wurtzite GaN [P63mc], on the r2SCAN structure
functional: G0W0@r2SCAN, plus r2SCAN's shift by spin-orbit coupling
calculated E<sub>g</sub>^dir: 3.50 eV
experimental value: band gap = 3.4 eV (wurtzite, at Γ)

double perovskite Ca<sub>2</sub>AlTaO<sub>6</sub>
functional: PBE+D3
calculated E<sub>g</sub>^dir: 4.41 eV

NaOsO<sub>3</sub> [No. 62]
functional: DFT-r2SCAN
calculated E<sub>g</sub>^dir: 0.66 eV
experimental value: band gap = 0.1 eV (extrapolated to 0 K, by optical conductivity)

orthorhombic PrScO<sub>3</sub>, structure relaxed at the r²SCAN level
functional: G0W0@HSE06
remark: 4f levels left out
calculated E<sub>g</sub>^dir: 7.29 eV
experimental value: band gap = 4.74 eV

KOH [No. 14]
functional: SCAN
calculated E<sub>g</sub>^dir: 4.60 eV

beryllonite (sodium beryllium phosphate) [#14]
functional: PBE0
calculated E<sub>g</sub>^dir: 8.35 eV

Cs<sub>2</sub>CrO<sub>4</sub> [No. 62]
functional: HSEsol
calculated E<sub>g</sub>^dir: 4.83 eV

ZnSb2O6 [P42/mnm]
functional: PBE+D3
calculated E<sub>g</sub>^dir: 0.75 eV
experimental value: band gap = 3.35 eV (powder, UV-vis diffuse reflectance)

rocksalt NaBr [No. 225], r2SCAN+rVV10 optimized structure
functional: HISS
calculated E<sub>g</sub>^dir: 6.07 eV
experimental value: band gap = 7.1 eV

(NH4)6Sb4(SO4)3F12 [P3]
functional: HSE06+D3
calculated E<sub>g</sub>^dir: 5.61 eV

Tl<sub>3</sub>TaS<sub>4</sub> [No. 217]
functional: r2SCANh
calculated E<sub>g</sub>^dir: 3.48 eV
experimental value: band gap = 2.7 eV (optical absorption edge)

TiS<sub>3</sub> [No. 11]
functional: vdW-DF-cx
calculated E<sub>g</sub>^dir: 0.27 eV
experimental value: band gap = 1.0 eV

copper metaborate CuB2O4
functional: r2SCANh
calculated E<sub>g</sub>^dir: 2.96 eV
experimental value: optical gap = 3.8 eV (onset of charge-transfer absorption; weaker crystal-field absorption at 1.35-2.5 eV)

cubic NiO, cell and ions relaxed in r2SCAN+U
functional: HLE17
calculated E<sub>g</sub>^dir: 2.47 eV
experimental value: NiO (R-3m): band gap = 4.0 eV (powder, O K-edge x-ray emission and absorption)

stibnite Sb<sub>2</sub>S<sub>3</sub>, r2SCAN+rVV10 optimized structure
functional: DD-RSH-CAM with spin-orbit coupling
calculated E<sub>g</sub>^dir: 1.83 eV
experimental value: smallest direct gap = 1.72 eV (single crystal, optical absorption)

wurtzite BeO [P63mc]
functional: r2SCAN0
calculated E<sub>g</sub>^dir: 11.09 eV
experimental value: band gap = 10.5 eV (wurtzite, approximate value)